Computed values

We ran rigid-ion Morse (force field) on BaZnO2 in P3121 and found that its cell volume per atom is 17.1 Å³/atom. In experiments on it, the volume is 16.84 Å³/atom (diffraction).
When HfTiNbGa in P4mm, #99 is calculated with r2SCAN+SOC, the cell volume per atom is 17.8 Å³/atom.
When Ga4NP2As in Cm, #8 (+3% uniaxial strain along [001]) is calculated with SOGGA, the cell volume per atom is 18.2 Å³/atom.
When CsPdO6I in P312, #149 is calculated with r²SCAN, the cell volume per atom is 17.6 Å³/atom.
When KGeBi in P63mc is calculated with r²SCAN, the cell volume per atom is 34.2 Å³/atom.
We ran GGA-PBEsol on CsS3Cl in R3m, #160 and found that its cell volume per atom is 39.3 Å³/atom.
We ran GGA-PBEsol on zinc diphosphate in P21/c, #14 and found that its cell volume per atom is 11.0 Å³/atom. Experiment gives Zn2P2O7 (C2/c) a volume of 10.96 Å³/atom (diffraction).
When Al2PAs in R3m, #160 (-0.8% biaxial strain in the (10-10) plane) is calculated with PET-OMAD-S (machine-learned potential), the cell volume per atom is 21.4 Å³/atom.